Computed values

monoclinic Ga$_{3}$AuCa$_{2}$ [Cm, monoclinic], under uniaxial strain of -2.4% in the [001] direction by GGA-PBEsol => density of states within about 0.2 eV of the Fermi energy 0.366 states/eV per atom, strain-induced change in total energy 3.087 meV/atom, applied uniaxial stress (σ > 0 for tension) -2.189 GPa
Heusler-type trimanganese silicide, under uniaxial strain of -2.4% in the [001] direction by AM05+SOC (remark: doubtful) => density of states within about 0.2 eV of the Fermi energy 1.077 states/eV per atom, maximum local spin moment 2.135 Bohr magnetons, maximum absolute local orbital moment 0.013 Bohr magnetons [experiment: unstrained Mn3Si (Fm-3m): ordered moment = 0.19 μB (single crystal, for Mn, single-crystal neutron diffraction)]
cubic AlRhMo$_{6}$ [Pm-3, cubic] by r²SCAN (remark: doubtful: the average over energy may be far from the value at the Fermi level itself, and can even change the other way) => density of states within about 0.2 eV of the Fermi energy 0.958 states/eV per atom
monoclinic Ag$_{2}$La$_{2}$O$_{5}$ [C2/m, monoclinic], biaxially strained by -4.5% in the (100) plane, cell otherwise fixed by r²SCAN => density of states within about 0.2 eV of the Fermi energy 0.247 states/eV per atom, strain-induced change in total energy 70.85 meV/atom, avg. in-plane stress (+ = tension) -18.50 GPa
ScPt2Si2 [C2/m] by HSE06 => density of states within about 0.2 eV of the Fermi energy 0.250 states/eV per atom, modulus of rigidity (Hill average) 68.44 GPa, aggregate Young's modulus Y (VRH) 181.3 GPa, ν$_{H}$ 0.325, longitudinal acoustic velocity (polycrystalline average) 5.149 km/s, isotropic aggregate V$_{S}$ 2.623 km/s
Sn7C [P-43m], +1.5% shear strain between [001] and [110] by HSE06 => density of states within about 0.2 eV of the Fermi energy 0.176 states/eV per atom, strain-induced change in total energy 0.653 meV/atom, shearing stress 0.494 GPa
orthorhombic CoScC$_{2}$ [Amm2, orthorhombic], cell parameters taken from YCoC$_{2}$ by LDA => density of states within about 0.2 eV of the Fermi energy 0.447 states/eV per atom, Fermi velocity averaged over the Fermi surface 2.611 10⁵ m/s
La2Pd2GaAs [P-6m2] by rev-vdW-DF2 => density of states within about 0.2 eV of the Fermi energy 0.817 states/eV per atom
orthorhombic Cu$_{5}$Ti [Cmmm, orthorhombic], cell parameters taken from TiPt$_{5}$ by AM05 => density of states within about 0.2 eV of the Fermi energy 0.922 states/eV per atom
Nb4CuGa [I422] by AM05 => density of states within about 0.2 eV of the Fermi energy 0.805 states/eV per atom
Nb5In [P-62m] by optB86b-vdW => density of states within about 0.2 eV of the Fermi energy 1.309 states/eV per atom
orthorhombic Pd$_{3}$La$_{2}$ [Immm, orthorhombic] by BEEF-vdW => density of states within about 0.2 eV of the Fermi energy 0.857 states/eV per atom